{"formula": "Cr5B6", "sg": "Cmmm", "xc": "r²SCAN", "net magnetization [Bohr magnetons per atom]": 0.00}
{"formula": "cubic Sr4LiB3N6", "sg": "Im-3m, #229", "xc": "a learned potential, on slabs that it relaxed and DFT didn't", "weighted surface energy ⟨γ⟩ from the Wulff construction (slabs optimised with an ML potential, not with DFT) [J/m2]": 1.24, "Wulff area fraction of the main facet family from slabs relaxed with a machine-learning potential but not with DFT [%]": 84, "flatness of the equilibrium crystal shape from slabs relaxed with a machine-learning potential rather than DFT": 1, "equilibrium crystal shape (ECS) elongation from MLFF-relaxed slabs without DFT relaxation": 1, "Wulff particle sphericity Ψ (surface slabs relaxed by a machine-learning force field, not DFT)": 0.98}
{"formula": "triclinic FeSi6P4", "sg": "P1, #1", "xc": "r²SCAN", "net magnetization [Bohr magnetons per atom]": 0.00}
{"formula": "monoclinic hafnium titanium osmium oxide (Hf24Ti7OsO64)", "sg": "Cm, #8", "xc": "r²SCAN", "formation energy [eV/atom]": -3.57}
{"formula": "trigonal Zr6In2C3S6", "sg": "P-31m, #162", "xc": "r²SCAN", "theoretical density [g/cc]": 5.12, "E_coh per atom [eV/atom]": 5.97, "DOS(EF) [per eV per atom]": 0.184}
{"formula": "tetragonal Pd-Cu-Ag-Au compound Pd2Cu8AgAu13 (101) surface", "sg": "P4mm, #99", "xc": "r²SCAN", "γ_surf [J/m2]": 1.18}
{"formula": "tetragonal tantalum sulfide (Ta9S)", "sg": "P4/nmm, #129", "xc": "r²SCAN", "formation energy [eV/atom]": -0.21}
{"formula": "Au2Al3Sn", "sg": "R-3m", "case": "(0001) surface, slab: large", "xc": "RPBE", "energy of oxygen adsorption with the revised Perdew–Burke–Ernzerhof (RPBE) functional [eV]": 1.03}
{"formula": "monoclinic Ca6NaCsSi2As2 (001) surface", "sg": "P2/m, #10", "xc": "r²SCAN", "E_vac − E_VBM [eV]": 1.65}
{"formula": "orthorhombic Nb2Mg2CaBaN6", "sg": "Pmmn, #59", "xc": "r²SCAN", "formation energy [eV/atom]": -1.23}
{"formula": "perovskite MnCaO3", "sg": "Pnma, #62", "xc": "r²SCAN", "bulk modulus B [GPa]": 199, "experiment": "bulk modulus 171 GPa (orthorhombic perovskite, powder, angle-dispersive XRD under pressure)"}
{"formula": "monoclinic Ge7Si8TeS32", "sg": "P2, #3", "xc": "r²SCANh", "net magnetization [Bohr magnetons per atom]": 0.00}
{"formula": "monoclinic InZnMg2LiO5", "sg": "Cm, #8", "xc": "a hybrid's calculation of manganese's light (HSE06 ΔSCF on r²SCAN+U's structure, scaled to measurement)", "Mn²⁺ photoluminescence (PL) energy [eV]": 1.75}
{"formula": "wurtzite BeTe", "sg": "P63mc", "xc": "r²SCAN with spin-orbit coupling", "energy gap from the r2SCAN meta-GGA with spin-orbit interaction [eV]": 2.26, "experiment": "BeTe (F-43m): band gap 2.8 eV (indirect)"}
{"formula": "tetragonal Sc-Zr-Pd compound ScZr2Pd2", "sg": "I4/mmm, #139", "xc": "PBEsol", "V/N [Å^3/atom]": 18.6}
{"formula": "tetragonal V-Mn-Co-Ir compound VMnCoIr5", "sg": "P4/mmm, #123", "xc": "r²SCAN", "theoretical density [g/cc]": 17.22, "ΔE vs. competing phases [meV/atom]": 39, "E_coh per atom [eV/atom]": 6.39, "DOS(EF) [per eV per atom]": 0.62}
{"formula": "orthorhombic GaGeIr2O8", "sg": "Immm, #71", "xc": "r²SCAN", "bulk modulus B [GPa]": 255}
{"formula": "tetragonal Pr-Ni-Ga compound PrNiGa", "sg": "P4/nmm, #129", "xc": "r²SCAN", "V/N [Å^3/atom]": 20.6}
{"formula": "hexagonal HfLu2CO2", "sg": "P63/mmc, #194", "xc": "r²SCAN", "V/N [Å^3/atom]": 13.0}
{"formula": "tetragonal Ti-Ga-Al compound TiGaAl2", "sg": "I4/mmm, #139", "xc": "r²SCAN", "bulk modulus B [GPa]": 115}
{"formula": "hexagonal tantalum sulfide (TaS2)", "sg": "P-6c2, #188", "xc": "r²SCAN+rVV10", "V/N [Å^3/atom]": 20.4, "experiment": "TaS2 (Fmm2): volume 35.06 Å³/atom (diffraction)"}
{"formula": "tetragonal Na-Sc-Ir-Ag compound NaSc5Ir4Ag2", "sg": "I4/mmm, #139", "xc": "r²SCAN", "V/N [Å^3/atom]": 18.3}
{"formula": "orthorhombic Cd2SiS4", "sg": "Pnma, #62", "xc": "r²SCAN", "net magnetization [Bohr magnetons per atom]": 0.00}
{"formula": "pyrochlore Sc2Si2O7 (110) surface", "sg": "Fd-3m, #227", "xc": "r²SCAN", "γ_surf [J/m2]": 1.36}